First-principles data

PBE predicts that a (11-20) slab of ordered Sc$_{0.5}$Ga$_{0.5}$N (R-3m, #166) (9.3 Å film) has a calculated band gap of 1.21 eV. MACE-MPA-0 (machine-learned potential) predicts that CuNi3Al4 (Im-3m) has a volume of 12.2 Å³/atom. PBE predicts that a (100) slab of TiNbGe$_{2}$Si$_{2}$ (C2, #5) (6.4 Å film) (remark: doubtful: it includes the strain energy of another functional's geometry) has a surface energy of 1.65 J/m2. PBEsol predicts that ZnIn$_{2}$Te$_{4}$ (zinc indium telluride) (I-42m, #121) (remark: doubtful) has a mean electron mass of 0.08 m_e. PBEsol predicts that a (100) slab of FeB-type TiSi (9.8 Å film) has a work function of 3.03 eV. PBE gives a (0001) slab of ilmenite-type MgSnO$_{3}$ (4.8 Å film) a mean distance to the nearest neighbour of 1.953 Å, a distance between the film's outermost nuclei of 3.142 Å and a shortest distance between two atoms of 1.921 Å. MACE-MPA-0 (machine-learned potential) gives a (010) slab of intermetallic YZrPt$_{2}$ (Amm2, #38) (7.0 Å film) a surface energy of 1.27 J/m2. PET-OMAD-S (machine-learned potential) gives Ti$_{5}$C$_{2}$N$_{3}$ (C2/m, #12) a shear modulus (Hill average) of 178.0 GPa, a Young's modulus (Hill average) of 435.6 GPa and a Poisson's ratio (Hill average) of 0.224. In experiments on Ti5C2N3 (alloy, Fm-3m), the Poisson's ratio is 0.212 (298 K, sound velocity). In experiments on TiC0.40N0.60 (rocksalt (B1), Fm-3m), the shear modulus is 200 GPa (ceramic, 300 K, surface Brillouin scattering) and the Young's modulus is 473 GPa (ceramic, 296 K, surface Brillouin scattering).